Formula; Symmetry; System; observed; Theory; Remark; Result
hexagonal BaMg6Ag4; P-6m2; neutral antisite silver on the magnesium sublattice (12-fold site), 33-atom cell; -; r²SCAN; -; "average outward displacement of the defect's nearest neighbors -0.024 Å; largest displacement of a host atom 0.095 Å"
tetragonal Ta4WCr(110); P4/mmm; 4.5 Å film; -; GGA-PBEsol; -; surface formation energy 2.87 J/m²
tetragonal LaRhAsF(101); P4/nmm; 10.9 Å film; -; OFR2; -; work function 2.53 eV
tetragonal Pd2NiAu(110); P4/mmm; 3.9 Å film; -; r2SCAN+rVV10; doubtful: the run may have ended in a false, metastable or unconverged electronic or spin state; magnetization M 0.42 Bohr magnetons per atom
CoPd3; P4/mmm; (110) surface, 7.6 Å film; -; r²SCAN; -; work function 4.83 eV
monoclinic Ge5Se6; C2/m; -; -; SG4; -; average DOS within approximately ±0.4 eV of the Fermi level 0.411 states/eV per atom
hexagonal Hf2GaC(11-20); P6_3/mmc; 6.5 Å film; -; r²SCAN; -; "⟨dNN⟩ 2.260 Å; slab thickness between the outermost nuclei 4.836 Å; closest atom–atom distance 2.125 Å"
cubic ordered ZrRhSb0.25As0.75; P-43m; -; -; PET-MAD-S 1.6 (machine-learned potential); -; enthalpy of formation -1.14 eV/atom
hexagonal VWRu6; P-6m2; -; -; r²SCAN; -; average DOS within approximately ±0.4 eV of the Fermi level 1.131 states/eV per atom
monoclinic PbBiO2Cl; P2_1/m; germanium on the bismuth site, 1 in 8; undoped PbBiO2Cl (alloy, I4/mmm): band gap = 2.55 eV (optical absorption edge); r²SCAN; -; "calculated largest spacing between adjacent energy levels near the Fermi level 1.402 eV; calculated HOMO-LUMO energy gap ΔEHL 1.402 eV"
trigonal NbWS3Se; P3m1; neutral sulfur vacancy (site 1 of 6), 48-atom cell; -; MS-PBEl; -; average DOS within approximately ±0.4 eV of the Fermi level 0.398 states/eV per atom
Hf2ZnC; R-3m; neutral C vacancy, 28-atom cell, from the pure elements; -; LDA; doubtful: it includes the strain energy of another functional's geometry; energy of formation 3.34 eV
rock-salt ZnO; Fm-3m; V substituting for Zn, 3.7% V; undoped ZnO (P63mc): band gap = 3.4 eV (298 K); r2SCANh; doubtful: the run may have ended in a false, metastable or unconverged electronic or spin state; "calculated largest spacing between adjacent energy levels near the Fermi level 2.208 eV; calculated HOMO-LUMO energy gap ΔEHL 0.000 eV"
tetragonal HfNbPd(100); P4/nmm; 6.8 Å film; -; r2SCAN+D3(BJ)-ATM+SOC; -; average DOS within approximately ±0.2 eV of the Fermi level 0.957 states/eV per atom
chalcopyrite cadmium silicon diarsenide; -; yttrium on the cadmium site, 1 in 8; undoped CdSiAs2 (I-42d): band gap = 1.6 eV; HSE; -; "calculated largest spacing between adjacent energy levels near the Fermi level 1.411 eV; calculated HOMO-LUMO energy gap ΔEHL 0.000 eV"
triclinic PdSe6Br2; P-1; sulfur on the bromine site, 1 in 6; -; LDA; doubtful: the moment doesn't fit the electron count, so bands are partly filled on this k-mesh; "net spin magnetic moment per cell 0.551 μ_B; largest single-site spin moment (m_max) 0.199 μ_B"